DFT results

When CuTa2Sb3 (P-4m2) is calculated with HSE06, the mean atomic volume is 19.5 Å3/atom.
We ran r2SCAN on iron vanadate-IV and found that its mean atomic volume is 9.9 Å3/atom. In experiments on FeVO4 (Cmcm), the volume is 11.86 Å³/atom (diffraction).
When TaW4Mo5 (P4/mmm) is calculated with r2SCAN, the mean atomic volume is 16.0 Å3/atom.
We ran GFN1-xTB (tight binding) on Pb5Cd2Se2Te5 (R3m) and found that its mean atomic volume is 28.5 Å3/atom.
We ran LDA on Ru7Co (Fm-3m) (under biaxial strain of -1.6% in the (001) plane) and found that its mean atomic volume is 12.6 Å3/atom.
When Li3AgH4Se4 (P2) is calculated with PET-OMAD-S (machine-learned potential) (remark: doubtful: it relaxed to a cell whose proportions differ from the given one's by over 8%), the mean atomic volume is 17.7 Å3/atom.
We ran TPSS on magnesium orthosilicate (Mg2SiO4) (C2/m) and found that its mean atomic volume is 9.2 Å3/atom. When Mg2SiO4 (Pnma) is measured, the volume is 10.36 Å³/atom (295 K, diffraction).
When NaCl-type cadmium sulfide (under biaxial strain of +1.2% in the (111) plane) is calculated with r2SCAN, the mean atomic volume is 20.6 Å3/atom. Experiment gives unstrained CdS (F-43m) a volume of 24.81 Å³/atom (diffraction).
When CsGaSe2 (Immm) (at 8 GPa) is calculated with PBEsol, the mean atomic volume is 25.4 Å3/atom.
We ran PBEsol on B5PAs3Sb (R3m) (+0.5% biaxial strain in the (0001) plane) and found that its mean atomic volume is 14.2 Å3/atom.
We ran SG4 on Ti6Ga2Se (Fm-3m) and found that its mean atomic volume is 17.3 Å3/atom.
We ran MACE-MPA-0 (machine-learned potential) on CaPtGe2 (R-3m) and found that its mean atomic volume is 20.5 Å3/atom.
We ran r2SCAN on Mg2GdAu (I4/mmm) and found that its mean atomic volume is 20.7 Å3/atom.
We ran OFR2 on Y2TiIrSi2 (P-4m2) and found that its mean atomic volume is 19.1 Å3/atom.
We ran r2SCAN+rVV10 on NbRu5RhAl5 (I-4m2) and found that its mean atomic volume is 13.6 Å3/atom.
We ran r2SCAN on W5Ta (P4/mmm) (under biaxial strain of +2% in the (001) plane) and found that its mean atomic volume is 16.6 Å3/atom.
We ran r2SCAN on Fe4PdPtB4 (P4/m) (nonmagnetic calculation) and found that its mean atomic volume is 9.3 Å3/atom.
We ran r2SCAN on K2HfHF5 (Amm2) (at 8 GPa) and found that its mean atomic volume is 11.9 Å3/atom.
We ran LDA on HfSeTe (P3m1) and found that its mean atomic volume is 25.6 Å3/atom.
We ran PET-OMAD-S (machine-learned potential) on ordered Zn0.5Mg0.5Se (Pmc21) and found that its mean atomic volume is 24.3 Å3/atom.
We ran r2SCAN on Ti2V2C3 (R-3m) and found that its mean atomic volume is 10.6 Å3/atom.
We ran PBEsol on Li7Pt2 (P-31m) and found that its mean atomic volume is 15.1 Å3/atom.
We ran r2SCAN+D3(BJ) on ordered WS0.75Se1.25 (Pm) (under biaxial strain of +1.6% in the (001) plane) and found that its mean atomic volume is 20.0 Å3/atom.
When U2Pt2In (P4/mbm) is calculated with PBEsol (remark: not the ground state), the mean atomic volume is 21.1 Å3/atom.
When Cd3In (Pm-3m) (under biaxial strain of +1.6% in the (001) plane) is calculated with SevenNet-l3i5 (machine-learned potential), the mean atomic volume is 24.3 Å3/atom.
We ran HISS+SOC on Ag2NiAu (P4/mmm) (4.5 GPa) and found that its mean atomic volume is 15.1 Å3/atom.
We ran PBEsol on CaCePd2As2 (P-3m1) and found that its mean atomic volume is 20.3 Å3/atom.
When Mo3Pt4Co (Cmm2) is calculated with vdW-DF, the mean atomic volume is 15.6 Å3/atom.
When VCu (P4/mmm) is calculated with LDA, the mean atomic volume is 11.7 Å3/atom.
We ran optB88-vdW on Pd5AuCu8 (Amm2) (2.5 GPa) and found that its mean atomic volume is 13.4 Å3/atom.
When CaSnC2O6 (R-3) (under biaxial strain of -1.5% in the (0001) plane) is calculated with LDA, the mean atomic volume is 12.5 Å3/atom.
We ran r2SCAN on MgIr2Sn2 (P-3m1) and found that its mean atomic volume is 18.8 Å3/atom.